compound, symmetry, case, functional, remark, result, expt.
MnPt2, Pnma, -, DFT-PBEsol, -, lattice constant a 5.454 Å; lattice constant b 3.868 Å; lattice constant c 8.138 Å; density 17.22 g/cm³; mean distance to the nearest neighbour 2.673 Å, -
PtSe10Sn2Zr2, P3m1, -, r2SCAN+rVV10, -, lattice constant a 3.789 Å; lattice constant c 30.25 Å; density 6.201 g/cm³; mean distance to the nearest neighbour 2.665 Å, -
AuLaSiZn2, Imm2, under uniaxial strain of +1.2% in the [100] direction, DFT-r2SCAN, -, lattice constant a 4.317 Å; lattice constant b 4.296 Å; lattice constant c 10.48 Å; density 8.452 g/cm³; mean distance to the nearest neighbour 2.645 Å; shortest distance from Au to its first shell of neighbours 2.528 Å, -
AgNiPt4, P4/mmm, ferromagnetic configuration, DFT-r2SCAN, -, lattice constant a 2.756 Å; lattice constant c 11.75 Å; density 17.61 g/cm³; mean distance to the nearest neighbour 2.678 Å, -
C8Si5Ti3, P3m1, "biaxial ε∥ = -1%, (11-20) plane", DFT-HSE06, -, lattice constant a 3.142 Å; lattice constant c 20.61 Å; density 3.554 g/cm³; mean distance to the nearest neighbour 1.895 Å; shortest distance from Si to its first shell of neighbours 1.849 Å; longest distance from Si to its first shell of neighbours 1.919 Å, -
C28H26N4S4, P-1, -, r2SCAN+D3(BJ), -, lattice constant a 5.251 Å; lattice constant c 18.09 Å; density 1.443 g/cm³; mean distance to the nearest neighbour 1.199 Å; shortest distance from S to its first shell of neighbours 1.725 Å; longest distance from S to its first shell of neighbours 1.753 Å, "a = 5.27, b = 7.28, c = 18.461 Å (single crystal, 133 K, single-crystal X-ray diffraction, on the paper's own axes)"
C6H10S6, C2, under 6 GPa, r2SCAN+D3(BJ), -, lattice constant a 14.15 Å; lattice constant b 5.052 Å; lattice constant c 6.520 Å; density 2.013 g/cm³; mean distance to the nearest neighbour 1.287 Å, -
C10H5Cl2NO2, P-1, -, HSE06+D3, -, lattice constant a 7.575 Å; lattice constant b 8.256 Å; lattice constant c 8.754 Å; density 1.709 g/cm³; mean distance to the nearest neighbour 1.237 Å; shortest distance from H to its first shell of neighbours 1.023 Å, "a = 7.5, b = 8.402, c = 8.732 Å (single crystal, 173 K, single-crystal X-ray diffraction, on the paper's own axes)"
Se4SnTi, P-42c, -, DFT-r2SCAN, -, lattice constant a 5.835 Å; lattice constant c 10.60 Å; density 4.441 g/cm³; mean distance to the nearest neighbour 2.428 Å; shortest distance from Se to its first shell of neighbours 2.403 Å; longest distance from Se to its first shell of neighbours 2.553 Å, -
Mn2Co3Al, Cmmm, +1% uniaxial strain along [001], DFT-PBEsol, -, lattice constant a 3.938 Å; lattice constant b 11.82 Å; lattice constant c 2.870 Å; density 7.794 g/cm³; mean distance to the nearest neighbour 2.424 Å; shortest distance from Al to its first shell of neighbours 2.436 Å, -
C6Cl4S4, P2_1/c, under uniaxial strain of -1.2% in the [001] direction, r2SCAN+D3(BJ), -, lattice constant a 9.112 Å; lattice constant b 3.816 Å; lattice constant c 16.16 Å; density 2.041 g/cm³; mean distance to the nearest neighbour 1.561 Å; shortest distance from S to its first shell of neighbours 1.744 Å, -
AgAlCd2Te4, I-42m, -, DFT-HSE06, -, lattice constant a 6.473 Å; lattice constant c 12.61 Å; density 5.468 g/cm³; mean distance to the nearest neighbour 2.706 Å, -
AlClSe, Pmmn, under 1.5 GPa, HSE06+D3, -, lattice constant a 3.447 Å; lattice constant b 5.103 Å; lattice constant c 7.079 Å; density 3.771 g/cm³; mean distance to the nearest neighbour 2.387 Å; shortest distance from Cl to its first shell of neighbours 2.345 Å, "AlClSe (monoclinic, P21/m) at ambient pressure: density = 2.43 g/cm³"
C10H14MgN4O8, P-1, at 3 GPa, HSE06+D3, -, lattice constant a 5.019 Å; lattice constant b 6.757 Å; lattice constant c 9.465 Å; density 1.871 g/cm³; mean distance to the nearest neighbour 1.139 Å; shortest distance from N to its first shell of neighbours 1.308 Å, -
coesite (SiO2), C2/c, -, DFT-HSE06, -, lattice constant a 7.192 Å; lattice constant b 12.43 Å; lattice constant c 7.178 Å; density 2.871 g/cm³; mean distance to the nearest neighbour 1.611 Å; β of the conventional cell 119.9 °, "a = 7.143, c = 12.36 Å (coesite, 296 K, monoclinic setting with gamma = 120 deg, X-ray diffraction, on the paper's own axes), density = 2270 kg/m³, or 2.27 g/cm³ (α tridymite)"
Mo4Pt4Ru4TaW3, Immm, "biaxial ε∥ = -1.5%, (001) plane", DFT-r2SCAN, -, lattice constant a 7.706 Å; lattice constant b 7.712 Å; lattice constant c 7.935 Å; density 16.20 g/cm³; mean distance to the nearest neighbour 2.708 Å; shortest distance from W to its first shell of neighbours 2.684 Å, -
B4Nb3, Immm, "biaxial ε∥ = +1%, (100) plane", DFT-r2SCAN, -, lattice constant a 3.129 Å; lattice constant b 3.335 Å; lattice constant c 14.24 Å; density 7.197 g/cm³; mean distance to the nearest neighbour 2.083 Å; shortest distance from B to its first shell of neighbours 1.833 Å, "B4Nb3 (Immm): a = 3.137, b = 3.305, c = 14.82 Å (diffraction, on the paper's own axes); unstrained B4Nb3 (Immm): density = 7.32 g/cm³ (X-ray)"
Ge4S2SnTe3, Cm, -, DFT-PBEsol, -, lattice constant a 7.226 Å; lattice constant b 4.068 Å; lattice constant c 16.60 Å; density 5.883 g/cm³; mean distance to the nearest neighbour 2.686 Å; β of the conventional cell 97.92 °, -
C18H4F4N4S4, P-1, at 1.5 GPa, HSE06+D3, -, lattice constant a 4.193 Å; lattice constant b 6.395 Å; lattice constant c 14.95 Å; density 2.062 g/cm³; mean distance to the nearest neighbour 1.317 Å; shortest distance from H to its first shell of neighbours 1.078 Å, "C18H4F4N4S4 (P-1): a = 3.855, b = 6.64, c = 16.61 Å (single crystal, single-crystal X-ray diffraction, on the paper's own axes)"
ZrSe3 (zirconium triselenide), -, two-dimensional (2D) nanosheet, DFT-r2SCAN, -, lattice constant a 3.779 Å; lattice constant b 5.485 Å; mean distance to the nearest neighbour 2.542 Å; height between the outermost atoms 6.213 Å; shortest distance from Zr to its first shell of neighbours 2.738 Å; longest distance from Zr to its first shell of neighbours 2.908 Å, -
AuF6Rb, R-3, -, DFT-HSE06, -, lattice constant a 7.799 Å; lattice constant c 7.750 Å; density 4.837 g/cm³; shortest distance from Rb to its first shell of neighbours 3.039 Å; longest distance from Rb to its first shell of neighbours 3.140 Å, a = 7.638 Å (powder X-ray diffraction)
Co6Ge4Si2Zr, P-6m2, "biaxial ε∥ = +1%, (0001) plane", DFT-r2SCAN, -, lattice constant a 5.025 Å; lattice constant c 7.554 Å; density 7.958 g/cm³; mean distance to the nearest neighbour 2.399 Å; shortest distance from Zr to its first shell of neighbours 2.576 Å; longest distance from Zr to its first shell of neighbours 3.143 Å, -
CdN2Si, I-42d, "biaxial ε∥ = +1.2%, (001) plane", DFT-HSE06, -, lattice constant a 4.852 Å; lattice constant c 8.042 Å; density 5.911 g/cm³; mean distance to the nearest neighbour 1.885 Å; shortest distance from Cd to its first shell of neighbours 2.294 Å; longest distance from Cd to its first shell of neighbours 2.294 Å, -
CSi4Sn, P3m1, -, r2SCAN+rVV10, -, lattice constant a 3.404 Å; lattice constant c 21.63 Å; density 3.720 g/cm³; mean distance to the nearest neighbour 2.179 Å, -
PtAg3Au3In5, P3m1, -, DFT-r2SCAN, "doubtful: the k-mesh, or the interpolation on it, may be too coarse", lattice constant a 5.649 Å; lattice constant c 9.408 Å, -
Bi2Ge3O9, P6_3/m, -, r2SCAN+D3(BJ), -, lattice constant a 6.957 Å; lattice constant c 9.853 Å; density 6.272 g/cm³; mean distance to the nearest neighbour 1.800 Å; shortest distance from O to its first shell of neighbours 1.735 Å; longest distance from O to its first shell of neighbours 1.780 Å, "a = 7.006, c = 9.786 Å (diffraction)"
AgFRaS, P4/nmm, under uniaxial strain of -1.5% in the [001] direction, DFT-HSE06, -, lattice constant a 4.362 Å; lattice constant c 9.405 Å; density 7.144 g/cm³; mean distance to the nearest neighbour 2.699 Å; shortest distance from F to its first shell of neighbours 2.710 Å; longest distance from F to its first shell of neighbours 3.084 Å, -
Ag2As2BaCa, P-3m1, under uniaxial strain of +1.5% in the [11-20] direction, DFT-HSE06, -, lattice constant a 4.560 Å; lattice constant c 8.302 Å; density 5.974 g/cm³; mean distance to the nearest neighbour 2.859 Å; shortest distance from As to its first shell of neighbours 2.639 Å; longest distance from As to its first shell of neighbours 2.657 Å, -
AsGeLa4Te2, P2/m, -, DFT-r2SCAN, -, lattice constant a 7.753 Å; lattice constant b 4.479 Å; lattice constant c 7.908 Å; density 6.132 g/cm³; mean distance to the nearest neighbour 3.129 Å; β of the conventional cell 109.1 °, -
Fe2Ge2Yb, I4/mmm, ferromagnetic configuration, DFT-r2SCAN, doubtful, lattice constant a 3.897 Å; mean distance to the nearest neighbour 2.564 Å, "Fe2Ge2Yb (I4/mmm): a = 3.936, c = 10.455 Å (powder XRD)"
Al3Nb4, P6/mmm, -, DFT-PBEsol, -, lattice constant a 5.145 Å; lattice constant c 5.018 Å; density 6.532 g/cm³; mean distance to the nearest neighbour 2.613 Å, -
Co4NiSi9W, R3m, -, DFT-r2SCAN, -, lattice constant a 3.786 Å; lattice constant c 46.89 Å; density 6.256 g/cm³; mean distance to the nearest neighbour 2.285 Å; shortest distance from Ni to its first shell of neighbours 2.329 Å; longest distance from Ni to its first shell of neighbours 2.462 Å, -